{"formula": "BeCo2Si", "sg": "Fm-3m", "xc": "r²SCAN", "largest atomic magnetic moment [Bohr magnetons]": 0.39, "magnetic polarization J [T]": 0.00, "absolute spin polarisation at the Fermi level [%]": 0.00, "energy of the lowest non-ferromagnetic order relative to the ferromagnetic state [meV per magnetic atom]": -10}
{"formula": "MnCo5Al2", "sg": "I4/mmm", "xc": "r²SCAN", "largest atomic magnetic moment [Bohr magnetons]": 3.22, "magnetic polarization J [T]": 1.29, "absolute spin polarisation at the Fermi level [%]": 58, "energy of the lowest non-ferromagnetic order relative to the ferromagnetic state [meV per magnetic atom]": 12}
{"formula": "TiPdTe2", "sg": "P-3m1", "xc": "r2SCAN+rVV10", "remark": "the magnetic order is undecided", "largest atomic magnetic moment [Bohr magnetons]": 0.33, "magnetic polarization J [T]": 0.00, "absolute spin polarisation at the Fermi level [%]": 0.00, "energy of the lowest non-ferromagnetic order relative to the ferromagnetic state [meV per magnetic atom]": -2}
{"formula": "Fe2Co3Ge", "sg": "P-3m1", "xc": "r²SCAN", "largest atomic magnetic moment [Bohr magnetons]": 3.16, "magnetic polarization J [T]": 1.83, "absolute spin polarisation at the Fermi level [%]": 40, "energy of the lowest non-ferromagnetic order relative to the ferromagnetic state [meV per magnetic atom]": 106}
{"formula": "NpGe3", "sg": "Pm-3m", "xc": "r²SCAN", "largest atomic magnetic moment [Bohr magnetons]": 3.36, "magnetic polarization J [T]": 0.00, "absolute spin polarisation at the Fermi level [%]": 0.00, "energy of the lowest non-ferromagnetic order relative to the ferromagnetic state [meV per magnetic atom]": -193}
{"formula": "Al4Co3Mn", "sg": "I4/mmm", "xc": "r²SCAN", "remark": "the magnetic order is undecided", "largest atomic magnetic moment [Bohr magnetons]": 2.44, "magnetic polarization J [T]": 0.00, "absolute spin polarisation at the Fermi level [%]": 0.00, "energy of the lowest non-ferromagnetic order relative to the ferromagnetic state [meV per magnetic atom]": -3}
{"formula": "MnLaGe2", "sg": "Cmcm", "xc": "r²SCAN", "largest atomic magnetic moment [Bohr magnetons]": 3.72, "magnetic polarization J [T]": 0.00, "absolute spin polarisation at the Fermi level [%]": 0.00, "energy of the lowest non-ferromagnetic order relative to the ferromagnetic state [meV per magnetic atom]": -97}
{"formula": "Eu4In2N", "sg": "I41/amd", "xc": "r²SCAN", "largest atomic magnetic moment [Bohr magnetons]": 6.65, "magnetic polarization J [T]": 0.00, "absolute spin polarisation at the Fermi level [%]": 0.00, "energy of the lowest non-ferromagnetic order relative to the ferromagnetic state [meV per magnetic atom]": -7}
{"formula": "4H-RuBaO3", "sg": "P63/mmc", "expt.": "RuBaO3 (3C cubic perovskite, Pm-3m): saturation moment per atom = 0.16 μB", "xc": "r²SCAN", "largest atomic magnetic moment [Bohr magnetons]": 0.94, "magnetic polarization J [T]": 0.00, "absolute spin polarisation at the Fermi level [%]": 0.00, "energy of the lowest non-ferromagnetic order relative to the ferromagnetic state [meV per magnetic atom]": -9}
{"formula": "Ta16InBa7O48", "sg": "Cm", "xc": "B3LYP", "remark": "the magnetic order is undecided", "largest atomic magnetic moment [Bohr magnetons]": 0.20, "magnetic polarization J [T]": 0.01}
{"formula": "FeYSi2", "sg": "Cmcm", "xc": "r²SCAN", "largest atomic magnetic moment [Bohr magnetons]": 2.60, "magnetic polarization J [T]": 0.00, "absolute spin polarisation at the Fermi level [%]": 0.00, "energy of the lowest non-ferromagnetic order relative to the ferromagnetic state [meV per magnetic atom]": -7}
{"formula": "Co3Pd5", "sg": "P4/mmm", "xc": "r2SCAN+rVV10", "largest atomic magnetic moment [Bohr magnetons]": 2.24, "magnetic polarization J [T]": 0.85, "absolute spin polarisation at the Fermi level [%]": 62, "energy of the lowest non-ferromagnetic order relative to the ferromagnetic state [meV per magnetic atom]": 20}
{"formula": "AlGa14MnO24", "sg": "P1", "xc": "r²SCAN", "remark": "the magnetic order is undecided", "largest atomic magnetic moment [Bohr magnetons]": 3.27, "magnetic polarization J [T]": 0.11, "energy of the lowest non-ferromagnetic order relative to the ferromagnetic state [meV per magnetic atom]": 0.0}
{"formula": "Ga8Gd7PrO24", "sg": "Cm", "xc": "r²SCAN", "remark": "4f moments left out; the magnetic order is undecided", "largest atomic magnetic moment [Bohr magnetons]": 6.87, "magnetic polarization J [T]": 0.18, "energy of the lowest non-ferromagnetic order relative to the ferromagnetic state [meV per magnetic atom]": -1}
{"formula": "Sn8FeHg7Ag16Se32", "sg": "Cm", "xc": "r2SCAN+rVV10", "remark": "the magnetic order is undecided", "largest atomic magnetic moment [Bohr magnetons]": 3.32, "magnetic polarization J [T]": 0.03, "energy of the lowest non-ferromagnetic order relative to the ferromagnetic state [meV per magnetic atom]": 0.0}
{"formula": "Fe9Zr2Th", "sg": "R-3m", "xc": "r²SCAN", "largest atomic magnetic moment [Bohr magnetons]": 2.63, "magnetic polarization J [T]": 1.18, "absolute spin polarisation at the Fermi level [%]": 26, "energy of the lowest non-ferromagnetic order relative to the ferromagnetic state [meV per magnetic atom]": 103}
{"formula": "Ca5MnO6", "sg": "C2/m", "xc": "r2SCAN+U", "largest atomic magnetic moment [Bohr magnetons]": 4.35, "magnetic polarization J [T]": 0.00, "energy of the lowest non-ferromagnetic order relative to the ferromagnetic state [meV per magnetic atom]": -2}
{"formula": "Rb3C2O6", "sg": "Pnnm", "xc": "r²SCAN", "remark": "the magnetic order is undecided", "largest atomic magnetic moment [Bohr magnetons]": 0.11, "magnetic polarization J [T]": 0.05, "absolute spin polarisation at the Fermi level [%]": 100}
{"formula": "Sn2RuMg", "sg": "Cmcm", "xc": "r²SCAN", "remark": "the magnetic order is undecided", "largest atomic magnetic moment [Bohr magnetons]": 0.24, "magnetic polarization J [T]": 0.03, "absolute spin polarisation at the Fermi level [%]": 11, "energy of the lowest non-ferromagnetic order relative to the ferromagnetic state [meV per magnetic atom]": -1}
{"formula": "Ru2Bi5O12", "sg": "C2/m", "xc": "r2SCAN+rVV10", "largest atomic magnetic moment [Bohr magnetons]": 1.23, "magnetic polarization J [T]": 0.00, "energy of the lowest non-ferromagnetic order relative to the ferromagnetic state [meV per magnetic atom]": -83}
{"formula": "Gd2BaSi3O10", "sg": "P21/m", "xc": "r²SCAN", "largest atomic magnetic moment [Bohr magnetons]": 6.84, "magnetic polarization J [T]": 0.00, "energy of the lowest non-ferromagnetic order relative to the ferromagnetic state [meV per magnetic atom]": -1}
{"formula": "Ir2Ba2O7", "sg": "Imm2", "xc": "r²SCAN", "remark": "the magnetic order is undecided", "largest atomic magnetic moment [Bohr magnetons]": 0.43, "magnetic polarization J [T]": 0.00, "absolute spin polarisation at the Fermi level [%]": 0.00}
{"formula": "CrFeSr2AsO3", "sg": "P4/nmm", "xc": "r²SCAN", "largest atomic magnetic moment [Bohr magnetons]": 2.87, "magnetic polarization J [T]": 0.00, "energy of the lowest non-ferromagnetic order relative to the ferromagnetic state [meV per magnetic atom]": -142}
{"formula": "rock salt MnO", "expt.": "ordered moment = 4.79 μB (for Mn)", "xc": "r2SCAN+U+rVV10", "largest atomic magnetic moment [Bohr magnetons]": 4.24, "magnetic polarization J [T]": 0.00, "energy of the lowest non-ferromagnetic order relative to the ferromagnetic state [meV per magnetic atom]": -75.4}
{"formula": "Cu4YBa2O8", "sg": "Cmmm", "xc": "r²SCAN", "largest atomic magnetic moment [Bohr magnetons]": 0.47, "magnetic polarization J [T]": 0.00, "absolute spin polarisation at the Fermi level [%]": 0.00}
{"formula": "IrSr2O5", "sg": "Pnma", "xc": "r²SCAN", "largest atomic magnetic moment [Bohr magnetons]": 1.03, "magnetic polarization J [T]": 0.00, "energy of the lowest non-ferromagnetic order relative to the ferromagnetic state [meV per magnetic atom]": -53}
{"formula": "Zr8Ge7TcO32", "sg": "C2", "xc": "r²SCAN", "largest atomic magnetic moment [Bohr magnetons]": 1.56, "magnetic polarization J [T]": 0.00, "energy of the lowest non-ferromagnetic order relative to the ferromagnetic state [meV per magnetic atom]": -5}
{"formula": "Mg4Al3Os(HPO4)4(PO4)4·8H2O", "sg": "P1", "xc": "r²SCAN", "remark": "the magnetic order is undecided", "largest atomic magnetic moment [Bohr magnetons]": 0.51, "magnetic polarization J [T]": 0.02, "energy of the lowest non-ferromagnetic order relative to the ferromagnetic state [meV per magnetic atom]": 0.0}
{"formula": "EuO4N", "sg": "Aem2", "xc": "r2SCAN+rVV10", "remark": "the magnetic order is undecided", "largest atomic magnetic moment [Bohr magnetons]": 5.96, "magnetic polarization J [T]": 0.94, "energy of the lowest non-ferromagnetic order relative to the ferromagnetic state [meV per magnetic atom]": 0.0}
{"formula": "TiTe", "sg": "P63/mmc", "xc": "r2SCAN+rVV10", "largest atomic magnetic moment [Bohr magnetons]": 1.27, "magnetic polarization J [T]": 0.00, "absolute spin polarisation at the Fermi level [%]": 0.00, "energy of the lowest non-ferromagnetic order relative to the ferromagnetic state [meV per magnetic atom]": -91}
{"formula": "MgFe2O6", "sg": "P-31m", "xc": "r²SCAN", "largest atomic magnetic moment [Bohr magnetons]": 2.20, "magnetic polarization J [T]": 0.00, "energy of the lowest non-ferromagnetic order relative to the ferromagnetic state [meV per magnetic atom]": -24}
{"formula": "CrGeS3", "sg": "R-3", "xc": "r2SCAN+rVV10", "largest atomic magnetic moment [Bohr magnetons]": 2.75, "magnetic polarization J [T]": 0.00, "energy of the lowest non-ferromagnetic order relative to the ferromagnetic state [meV per magnetic atom]": -3}